Calculated properties

Within r2SCAN+U+rVV10, NiGa₂Cl₈ (space group C2/c, #15) is found to have an antiferromagnetic ordering temperature of 0.63 K, a magnetic transition temperature (MFA) of 1.0 K, a paramagnetic Curie temperature θ_p of -1.4 K, a magnon bandwidth of 0.34 meV, a maximum magnon velocity of 0.29 km/s and a magnon velocity (minimum) of 0.06 km/s.

manganese phosphorus trisulfide (space group P2₁/c, #14) was studied in r2SCAN, where its antiferromagnetic ordering temperature equals 126 K, its magnetic transition temperature (MFA) equals 177 K, its paramagnetic Curie temperature θ_p equals -189 K, its magnon bandwidth equals 19 meV, its maximum magnon velocity equals 9.9 km/s and its magnon velocity (minimum) equals 6.8 km/s. Measurements on MnPS3 (C2/m) find a Néel temperature of 82 K (31P NMR), a Curie-Weiss temperature of -217 K and a highest magnon energy of 11.55 meV (at 1.8 K, by inelastic neutron scattering, on a single crystal).

Within r2SCAN+U, Bi₂ZnMnO₆ (space group P4mm, #99) is found to have an antiferromagnetic ordering temperature of 9.9 K, a magnetic transition temperature (MFA) of 12 K, a paramagnetic Curie temperature θ_p of 4.8 K, a magnon bandwidth of 3.1 meV and a maximum magnon velocity of 0.71 km/s.

AgCdCl₆ (space group P-1, #2) was studied in r2SCAN+rVV10, where its antiferromagnetic ordering temperature equals 6.4 K, its magnetic transition temperature (MFA) equals 20 K, its paramagnetic Curie temperature θ_p equals -18 K, its magnon bandwidth equals 11 meV and its maximum magnon velocity equals 10 km/s.

rutile FeF2 (space group P42/mnm) was studied in r2SCAN+U, where its antiferromagnetic ordering temperature equals 58 K, its magnetic transition temperature (MFA) equals 76 K, its paramagnetic Curie temperature θ_p equals -73 K, its magnon bandwidth equals 11 meV, its maximum magnon velocity equals 3.3 km/s and its magnon velocity (minimum) equals 2.5 km/s. In the lab, it shows a Néel temperature of 78.3 K (heat capacity), a Curie-Weiss temperature of -117 K (body-centred tetragonal) and a highest magnon energy of 9.79 meV (by inelastic neutron scattering).

BaNb(PO4)2 (space group C2/m) was studied in r2SCAN, where its antiferromagnetic ordering temperature equals 4.6 K, its magnetic transition temperature (MFA) equals 43 K, its paramagnetic Curie temperature θ_p equals -42 K, its magnon bandwidth equals 22 meV and its maximum magnon velocity equals 18 km/s.

Ag₂MnGeS₄ (space group I-42m, #121) was studied in r2SCAN, where its antiferromagnetic ordering temperature equals 14 K, its magnetic transition temperature (MFA) equals 31 K, its paramagnetic Curie temperature θ_p equals -47 K, its magnon bandwidth equals 4.1 meV and its maximum magnon velocity equals 3.4 km/s.

CaFeCoGe2 (space group I-4m2) was studied in r2SCAN, where its antiferromagnetic ordering temperature equals 465 K, its magnetic transition temperature (MFA) equals 838 K, its paramagnetic Curie temperature θ_p equals -1050 K, its magnon bandwidth equals 385 meV and its maximum magnon velocity equals 43 km/s.